DFT results

PBEsol+D3 gives AsPTe3 (space group P2/m) an average volume per atom of 26 Å³/atom. r2SCAN predicts that intermetallic CrFePt2 (space group I-4m2) has a magnetization M of 0.1 μB/atom. As measured, BaSiN2 (Cmce) has a volume of 15.09 Å³/atom (150 K, diffraction). SOGGA predicts that BaSiN2 (space group I-42d) has an average volume per atom of 14 Å³/atom. HSE06 predicts that BaAuSn2Ge (barium gold tin germanide) (space group I4mm) has a calculated band-gap energy of 0.0 eV. r2SCAN predicts that NaLaOsH6 (sodium lanthanum osmium hydride) (space group F-43m) (remark: without LO-TO splitting) has a top zone-centre optical mode of 1951 cm-1. PBEsol gives TaCu3SSe3 (space group R3m) (remark: without LO-TO splitting) a top zone-centre optical mode of 402 cm-1. PBEsol+SOC gives B19 MoRh (space group Pmma) a density of electronic states g(E) within roughly 0.2 eV on either side of the Fermi level of 0.773 states/eV per atom and a mean Fermi speed of 5.138 10⁵ m/s. PBEsol predicts that CrLi2OCl5 (space group Cm) has an average volume per atom of 22 Å³/atom.